DFT results

calcite lutetium orthoborate (+2% biaxial strain in the (0001) plane, other dimensions held) was studied in r2SCAN, where its avg. NN distance r_NN equals 1.567 Å, its smallest first-neighbour distance of oxygen equals 1.390 Å and its distance from O to its farthest first-shell neighbor equals 1.390 Å.
Within PET-OMAD-S (machine-learned potential), CdAl2Se4 (Fd-3m) (remark: without LO-TO splitting) is found to have a maximum zone-center phonon frequency (no LO-TO splitting) of 368 cm⁻¹.
Within PBEsol, CuAu-ordered GaAs0.5P0.5 (+2% biaxial strain in the (001) plane) is found to have a volume of 22.2 Å^3/atom.
Mn2Al4O9 (Pbam) was studied in r2SCAN, where its total magnetic moment per atom equals 0.53 Bohr magnetons per atom.
Within spline MEAM (force field), open-framework Si (Si24) (Cmcm) (at 4 GPa) is found to have a volume of 20.2 Å^3/atom. Measurements on Si (Fd-3m) at ambient pressure find a volume of 20.02 Å³/atom (diffraction).
HfSiC2 (P3m1) was studied in WC, where its theoretical lowest direct band-gap energy E_dir equals 1.033 eV.
Within PBEsol, tetragonal SrHfO3 (I4/mcm) is found to have a theoretical lowest direct band-gap energy E_dir of 4.107 eV. Measurements on SrHfO3 (Pnma) find a band gap of 6.1 eV (film, spectroscopic ellipsometry).
Within GFN1-xTB (tight binding), w-indium mononitride (-1% biaxial strain in the (11-20) plane) is found to have a minimum optical phonon frequency ω_min at the Γ point (imaginary modes negative) of 66.80 cm⁻¹.